First-principles data

Task: estimate the PW91 result for TaTiRu2 (space group P4/mmm) (remark: doubtful: it includes the strain energy of another functional's geometry).
Answer: formation enthalpy -0.5 eV per atom

Task: estimate the r2SCAN+D3(BJ) result for monoclinic Mo$_{2}$SeTe$_{3}$ (space group Pm) ((001) biaxial strain, ε = +2%).
Answer: first-shell Mo bond distance (max.) 2.935 Å and out-of-plane strain normal to (001) -2.344 %

Task: estimate the PET-MAD-S 1.6 (machine-learned potential) result for orthorhombic CoNiSi$_{2}$ (space group Pmn2$_{1}$) ((001) biaxial strain, ε = +2%).
Answer: mean atomic volume 12 Å3/atom

Q: What does PET-OMat-S+D3(BJ) (machine-learned potential) give for monoclinic HfZr$_{2}$SiO$_{8}$ (space group C2/m) ([100] axis strained by -3%, remaining dimensions unchanged)?
A: The strain energy E$_{s}$ is 8.288 meV/atom and the axial stress under uniaxial loading (tensile positive) is -7.860 GPa.

Q: What does PET-OMAD-S (machine-learned potential) give for monoclinic IrAgCdSn (space group P2$_{1}$)?
A: The bulk modulus B$_{0}$ is 121 GPa.

In the lab, unstrained GaS (P63/mmc) shows a band gap of 2.5 eV.
Q: What does HSE06@PBE give for 2H-gallium(II) sulfide (uniaxial [1$\bar{1}$00] strain of -0.75%)?
A: The calculated energy gap is 2.2 eV.

In the lab, unstrained ZnSe (zincblende, F-43m) shows a static permittivity of 9.2.
Task: estimate the PBEsol result for cubic ZnSe (zinc selenide) (space group F$\bar{4}$3m) (same cell size and shape as ZnS).
Answer: static dielectric constant ε$_{0}$ 9

Q: What does PBE give for cubic ZrNbF$_{6}$ (space group Fm$\bar{3}$m) ((001) biaxial strain, ε = -1.5%)?
A: The mean atomic volume is 18 Å3/atom.

Task: estimate the PBE+D4 result for CdI2-type magnesium bromide.
Answer: softest optical mode frequency at q = 0 (negative if unstable) 93.19 cm⁻¹, average ε$_{∞}$ 3.393, long-wavelength index of refraction (isotropic average) 1.842 and birefringence (n$_{e}$ − n$_{o}$) -0.100

Task: estimate the rigid-ion Morse (force field) result for rhombohedral Al$_{2}$O$_{3}$ (alumina) (space group R3m) (under biaxial strain of -3% in the (0001) plane, other dimensions fixed).
Answer: softest optical mode frequency at q = 0 (negative if unstable) 192.4 cm⁻¹

Measurements on LaZn2 (Imma) find a = 4.689, b = 7.638, c = 7.593 Å (diffraction, on the paper's own axes).
Task: estimate the PBEsol result for orthorhombic LaZn$_{2}$ (space group Imma).
Answer: a-axis length 4.614 Å, b-axis length 7.548 Å, unit-cell parameter c 7.270 Å, theoretical density 7.074 g/cm³ and average nearest-neighbor distance ⟨d$_{NN}$⟩ 2.756 Å

Q: What does r²SCAN give for monoclinic MgCd$_{3}$ZnTe$_{5}$ (space group Cm)?
A: The harmonic mean of the directional hole effective masses is 0.265 m_e.

Q: What does PBE+U give for orthorhombic Pb$_{3}$MnV$_{2}$O$_{9}$ (space group Cmcm)?
A: The largest local magnetic moment (spin contribution) is 4.560 μ_B.

As measured, unstrained Fe5B2Si (tetragonal Cr5B3-type, I4/mcm) has a saturation moment per atom of 1.169 μB (powder, 10 K, M(H) magnetisation).
Q: What does AM05 give for tetragonal Fe$_{5}$B$_{2}$Si (space group I4/mcm) (uniaxial [001] strain of +0.75%)?
A: The net spin moment is 1.1 μ_B/atom.

Q: What does PBEsol give for SiO2 (space group Pbcn) (on the lattice of GeO2)?
A: The average nearest-neighbor distance ⟨d$_{NN}$⟩ is 1.838 Å and the avg. NN distance at the Si site (6 neighbors) is 1.889 Å.

Measurements on KBr (Fm-3m) find a formation enthalpy of -393.9 kJ/mol (compiled standard enthalpy).
Q: What does r²SCAN give for rock salt potassium bromide?
A: The formation enthalpy is -2.1 eV per atom.

Task: estimate the GW (G0W0@PBE) result for PdAs2 (space group C2/c).
Answer: calculated energy gap 0.7 eV

Task: estimate the GFN1-xTB (tight binding) result for monoclinic Sn$_{5}$Ge$_{3}$Si$_{2}$ (space group Cm).
Answer: softest optical mode frequency at q = 0 (negative if unstable) 33.48 cm⁻¹

Task: estimate the r²SCAN result for cubic MoGe (space group P2$_{1}$3) ((001) biaxial strain, ε = +1%).
Answer: electronic density of states near the Fermi level (within about 0.2 eV) 0.712 states/eV per atom

Task: estimate the HSE06 result for Al3PAs2 (space group P3m1) (+2.4% biaxial strain in the (0001) plane).
Answer: calculated energy gap 2.1 eV

Q: What does PBE0@PBE give for tetragonal GeSiO$_{4}$ (space group P$\bar{4}$2$_{1}$m) (under 2.5 GPa pressure)?
A: The calculated energy gap is 6.0 eV.

Task: estimate the PW91 result for tetragonal Sr₂HfRuO₆ (space group No. 87).
Answer: calculated energy gap 0.0 eV

Q: What does PW91 give for rhombohedral Ba$_{2}$LaTaO$_{6}$ (space group R$\bar{3}$) ((0001) biaxial strain, ε = +4.5%)?
A: The calculated energy gap is 3.2 eV.

Q: What does PBE give for monoclinic Mg$_{10}$Al$_{3}$In (space group Cm)?
A: The mean atomic volume is 22 Å3/atom.